First-principles data

As measured, unstrained PbTe (altaite, Fm-3m) has a density of 8.2 g/cm³. HSE06 gives PbTe (space group P6$_{3}$/mmc, no. 194) (-0.8% uniaxial strain along [11-20]) an a of 4.530 Å, a lattice constant c of 7.935 Å, a crystal density of 7.926 g cm⁻³, a nearest-neighbor distance averaged over all atoms of 3.276 Å, a shortest Te–neighbor distance in the first coordination shell of 3.276 Å and a maximum distance from Te to its first-shell neighbors of 3.279 Å.

r²SCAN predicts that KClF6 (space group R-3) (+2.25% uniaxial strain along [11-20], other dimensions held) has a softest optical mode frequency at q = 0 (negative if unstable) of 55.50 1/cm, a ⟨ε$_{∞}$⟩ of 2.439 and an orientationally averaged refractive index in the long-wavelength limit of 1.562.

HSE06 gives Ba$_{6}$NaCd$_{2}$In$_{3}$ (space group Immm, no. 71) (-1% biaxial strain in the (010) plane) a calculated electronic band gap of 0.00 eV.

LDA predicts that NiAuPb$_{2}$ (space group P$\bar{3}$m1, no. 164) (-2.4% biaxial strain in the (10-10) plane) has a DOS near E$_{F}$ (about ±0.2 eV) of 0.527 states/eV per atom, a Fermi velocity averaged over the Fermi surface of 7.272 10⁵ m/s and a ⟨σ$_{∥}$⟩ (tension positive) of -3.224 GPa.

PET-OMat-S (machine-learned potential) gives CoSi$_{2}$ (space group P4/mmm, no. 123) (remark: without LO-TO splitting) a highest-frequency Γ mode without LO–TO splitting of 503 1/cm.

HISS gives Cd4SSe2Te (space group I-42m) a calculated electronic band gap of 1.89 eV.

LDA gives B$_{3}$PAsSb (space group Cm, no. 8) (remark: doubtful: it includes the strain energy of another functional's geometry) a formation energy per atom of 0.03 eV per atom.

SevenNet-0 (machine-learned potential) predicts that BaLaPt2Bi2 (space group P-3m1) has a softest optical mode frequency at q = 0 (negative if unstable) of 16.70 1/cm.

MS-PBEl gives HfWTi$_{2}$Si$_{4}$ (space group Pmm2, no. 25) (remark: doubtful: it includes the strain energy of another functional's geometry) a formation energy per atom of -0.29 eV per atom.

PBEsol+SOC predicts that Ta2TiCo9 (space group P-3m1) (remark: doubtful: it includes the strain energy of another functional's geometry) has an E$_{mix}$ (ref. TiCo$_{3}$ and TaCo$_{3}$, both Pm$\bar{3}$m) of -6.024 meV per atom.

HSE06+BSE predicts that LiHgBiF$_{6}$ (space group P3, no. 143) has a binding energy of the first direct exciton of 1.234 eV, a lowest dipole-allowed exciton energy of 4.455 eV and a RI at 589 nm (incl. excitons) of 1.928.

Experiment gives CrP (Pnma) a formation enthalpy of -124 kJ/mol, or -0.643 eV per atom (give or take 0.044, at 298 K, by chemical transport). RPA@PBEsol gives CrP (space group Cmcm, no. 63) (remark: doubtful: it includes the strain energy of another functional's geometry) a formation energy per atom of -0.25 eV per atom.